First-principles data

LiScS2 in R-3m was studied in HSE, where its calculated direct gap E<sub>g</sub>^dir equals 3.64 eV.
Ca2B2O5 in P212121 was studied in HSE, where its calculated direct gap E<sub>g</sub>^dir equals 6.67 eV.
Within HSE, orthorhombic KClO<sub>4</sub> is found to have a calculated direct gap E<sub>g</sub>^dir of 8.04 eV. Measurements on it find a band gap of 6.0 eV (approximate value).
Within r2SCANh, NbNaO<sub>3</sub> in Pna2<sub>1</sub> is found to have a calculated direct gap E<sub>g</sub>^dir of 3.76 eV, a calculated density of 4.63 g/cm3 and a decomposition energy ΔE<sub>d</sub> (compound minus competing phases) of -48 meV/atom. Measurements on NbNaO3 (Pbcm) find a smallest direct gap of 4.45 eV (295 K, spectroscopic ellipsometry). Measurements on NbNaO3 (orthorhombic, Pbcm) find a density of 4.55 g/cm³.